Calculated properties

Calculations on a (101) slab of NiFe (about 8 Å thick, with Pt for the outermost Fe) with PBE yield an electronic density of states near the Fermi level (within about 0.2 eV) of 0.948 states/eV per atom, a near-EF spin polarization of -54.33 % and a maximum site-projected spin moment of 2.846 μB.

Calculations on a (11-20)-oriented CuPt-ordered GaAlAs₂ surface (12.1 Å film) with HSE06@PBE yield a theoretical smallest direct gap of 1.923 eV.

Calculations on wurtzite indium monophosphide (P6₃mc, #186) with HSE06@PBE yield a theoretical smallest direct gap of 1.149 eV. Measurements on InP (P63mc) find a band gap of 1.42 eV (nanostructure, 300 K, photoluminescence).

With vdW-DF-cx, we obtain for a sheet of brucite H2MgO2 (P-3m1) (2 layers) a CBM depth below vacuum of 1.64 eV.